trigonal TaSn₃S₈ (space group P3̄m1), biaxially strained by -1.5% in the (0001) plane | r²SCAN+D3(BJ) | unit-cell edge length a 3.533 Å | length of lattice vector c 23.95 Å | mass density 5.088 g cm⁻³ | avg. NN distance rNN 2.526 Å | minimum first-shell distance around Ta 2.499 Å | longest center-to-vertex distance in the Ta coordination polyhedron 2.499 Å
α-GeSe (space group Pnma), biaxially strained by +1.5% in the (001) plane | r²SCAN+rVV10 | unit-cell edge length a 11.17 Å | b lattice parameter 3.863 Å | length of lattice vector c 4.452 Å | mass density 5.241 g cm⁻³ | avg. NN distance rNN 2.553 Å | minimum first-shell distance around Se 2.553 Å [lab value: GeSe (Pnma): a = 10.842, b = 3.839, c = 4.395 Å (295 K, powder XRD, on the paper's own axes); unstrained GeSe (orthorhombic, Pnma): density 5.52 g/cm³]
Ti2Pt3Ni3 (space group Pmmm), +0.5% uniaxial strain along [010] | r2SCAN | unit-cell edge length a 3.710 Å | b lattice parameter 3.815 Å | length of lattice vector c 7.551 Å | mass density 13.32 g cm⁻³ | avg. NN distance rNN 2.615 Å | minimum first-shell distance around Pt 2.598 Å
trigonal Ni₄In₃Sn₂Sb (space group P3m1), biaxially strained by -2.4% in the (0001) plane | r2SCAN | unit-cell edge length a 4.010 Å | length of lattice vector c 13.09 Å | mass density 8.550 g cm⁻³ | avg. NN distance rNN 2.549 Å | minimum first-shell distance around Sb 2.609 Å | longest center-to-vertex distance in the Sb coordination polyhedron 2.637 Å
Ag3Cu2F7 (space group I4/mmm), at 16 GPa | r2SCAN | unit-cell edge length a 3.771 Å | length of lattice vector c 19.14 Å | mass density 7.121 g cm⁻³ | avg. NN distance rNN 2.009 Å | mean distance between the copper site and the 6 closest atoms 1.905 Å
rhombohedral Ta₅Cr₂ (space group R3̄m), biaxially strained by -0.75% in the (0001) plane | r2SCAN | unit-cell edge length a 4.494 Å | length of lattice vector c 19.26 Å | mass density 14.92 g cm⁻³ | avg. NN distance rNN 2.642 Å | minimum first-shell distance around Ta 2.610 Å | longest center-to-vertex distance in the Ta coordination polyhedron 3.207 Å
rhombohedral InGa₂B₂Bi₅ (space group R3m), biaxially strained by +1.2% in the (0001) plane | r2SCAN | unit-cell edge length a 4.331 Å | length of lattice vector c 53.84 Å | mass density 7.521 g cm⁻³ | avg. NN distance rNN 2.564 Å | minimum first-shell distance around In 2.851 Å | longest center-to-vertex distance in the In coordination polyhedron 2.915 Å
Ba3CaAg4Se2Te2F4 (space group I4mm) | HSE06 | unit-cell edge length a 6.204 Å | length of lattice vector c 19.14 Å | mass density 6.187 g cm⁻³ | avg. NN distance rNN 2.635 Å | minimum first-shell distance around Ag 2.773 Å | longest center-to-vertex distance in the Ag coordination polyhedron 3.148 Å